Within HSE06 hybrid DFT, Rb₂PdS₂ (Immm) is found to have a volume of 26.6 Å³ per atom.
BiAlPAs (P-4m2) was studied in HSE06 hybrid DFT, where its volume equals 27.5 Å³ per atom.
InAl₃N₂As₂ (P3m1) was studied in PET-OMAD-S (machine-learned potential), where its volume equals 17.4 Å³ per atom.
Within r2SCAN+SOC, Cu₂SiSe₃ (Imm2) is found to have a volume of 20.7 Å³ per atom.
Within HISS, V2MoCr (Fm-3m) (+1.5% uniaxial strain along [110]) is found to have a volume of 12.8 Å³ per atom.
Within PET-OMat-S (machine-learned potential), zinc-blende GaN (F-43m) (at 4 GPa) is found to have a volume of 11.5 Å³ per atom. In experiments on GaN (P63mc) at ambient pressure, the volume is 11.52 Å³/atom (diffraction).
MnNiO₂ (Cmmm) (under 12 GPa) was studied in rigid-ion Morse (force field), where its volume equals 9.4 Å³ per atom.
TaMoPtNi (Pmmm) was studied in SCAN, where its volume equals 14.3 Å³ per atom.